In the lab, unstrained GaSb (zinc blende, F-43m) shows a highest zone-centre phonon of 225.6 cm⁻¹ (Raman scattering). Calculations on cubic GaSb (space group F-43m, cubic) (same cell size and shape as InSb) with PET-MAD-S 1.6+D3(BJ) (machine-learned potential) (remark: without LO-TO splitting) yield a top zone-centre optical mode of 176 cm⁻¹. Calculations on a 2D sheet of SnGeBi4Te8 with GGA-PBEsol yield a hole effective mass mh* harmonically averaged over directions of 0.565 m₀. Calculations on orthorhombic GeSi2 (space group Imm2, orthorhombic) (at p = 1 GPa) with r²SCAN yield a calculated energy gap of 0.7 eV. With vdW-DF-cx, we obtain for CaH12O6Br2 (space group P321) (-0.5% uniaxial strain along [0001]) a CBM effective mass of 0.40 m₀. With HSE, we obtain for Ta3Nb3Br16 (space group Cm) (remark: doubtful: the step to a band edge, which was taken from another method's bands, may not hold here) a calculated energy gap of 0.2 eV. Calculations on orthorhombic NbWGe2Si2 (space group Amm2, orthorhombic) with PET-OMat-S (machine-learned potential) yield a G_VRH of 124.9 GPa, a Young's modulus E in the Hill approximation of 299.0 GPa, a Poisson's ratio νH in the Hill approximation of 0.197, a longitudinal sound velocity vl (polycrystalline) of 6.143 km/s, an isotropic aggregate VS of 3.774 km/s and an elastic Debye temperature θD of 501.8 K. With r²SCAN, we obtain for tetragonal WGe2 (space group I4/mmm, tetragonal) (+1% (100) biaxial strain) a lowest zone-centre optic mode frequency (negative when imaginary) of 164.4 cm⁻¹. Calculations on monoclinic ZrTi2FeNi2 (space group P21/m, monoclinic) (biaxially strained by +2% in the (001) plane, cell otherwise fixed) with GGA-PBEsol yield a mean nearest-neighbour distance of 2.500 Å, a minimum first-shell distance around Fe of 2.533 Å and a first-shell Fe bond distance (max.) of 3.055 Å. Calculations on tetragonal LaCu2Si2 (space group I4/mmm, tetragonal) with r²SCAN yield a density of electronic states g(E) within roughly 0.2 eV on either side of the Fermi level of 0.270 states/eV per atom. With r2SCAN+rVV10, we obtain for trigonal HfZrTi2Re8 (space group P3m1, trigonal) (remark: doubtful: it includes the strain energy of another functional's geometry) an E_f of -0.3 eV atom⁻¹. Calculations on trigonal Co2Al (space group P-3m1, trigonal) with r²SCAN yield a density of electronic states g(E) within roughly 0.2 eV on either side of the Fermi level of 0.508 states/eV per atom, a spin polarization P close to the Fermi level of -33.94 % and a largest atomic spin magnetic moment of 2.239 μ_B. Calculations on monoclinic KCuH2Te2 (space group Pm, monoclinic) (same cell size and shape as KNaH2Te2) with LDA+U yield a calculated energy gap of 1.1 eV. Calculations on trigonal NbMoS3Se (space group P3m1, trigonal) (at p = 6 GPa) with GFN1-xTB (tight binding) yield an atomic volume of 16 A^3/atom. With GGA-PBE, we obtain for orthorhombic In4Ga4Se6TeS (space group Amm2, orthorhombic) an atomic volume of 27 A^3/atom. With PET-MAD-S 1.6 (machine-learned potential), we obtain for tetragonal RbBr2F (space group P4/mmm, tetragonal) a lowest zone-centre optic mode frequency (negative when imaginary) of 58.73 cm⁻¹. Experiment gives Sc2O3 (Ia-3) a volume of 11.96 Å³/atom (diffraction). Calculations on orthorhombic Sc2O3 (space group Pna21, orthorhombic) with r2SCAN+rVV10 yield an atomic volume of 12 A^3/atom. Calculations on rhombohedral PtAl (space group R-3m, rhombohedral) with r²SCAN yield a longitudinal sound velocity vl (polycrystalline) of 4.703 km/s, an isotropic aggregate VS of 2.240 km/s and an elastic Debye temperature θD of 305.6 K. With PBE+D3(BJ), we obtain for trigonal HfPtSSe3 (space group P3m1, trigonal) a calculated energy gap of 0.0 eV. Calculations on orthorhombic TiWO5 (space group Pmc21, orthorhombic) (+2% (001) biaxial strain) with GGA-PBE yield a CBM effective mass of 1.35 m₀. Calculations on tetragonal TiCrN2 (space group P4/mmm, tetragonal) with GGA-PBE yield a density of electronic states g(E) within roughly 0.2 eV on either side of the Fermi level of 0.352 states/eV per atom, an average Fermi velocity of 5.340 10⁵ m/s, a spin polarization P close to the Fermi level of -7.64 % and a largest atomic spin magnetic moment of 2.072 μ_B. Calculations on hexagonal MoReS2Te2 (space group P-6m2, hexagonal) with PBE+D3(BJ) yield an atomic volume of 20 A^3/atom. With PBE+D3(BJ), we obtain for monoclinic Sb2P2Se3Te3 (space group Pm, monoclinic) an atomic volume of 27 A^3/atom. With GGA-PBE, we obtain for tetragonal Sr2VNbO6 (space group P4/mmm, tetragonal) (-1.5% (001) biaxial strain) a magnetic moment per atom of 0.2 μ_B/atom. With GGA-PBEsol, we obtain for tetragonal KLaHf2O6 (space group I-42m, tetragonal) (+3% uniaxial deformation along [001]) (remark: without LO-TO splitting) a top zone-centre optical mode of 779 cm⁻¹.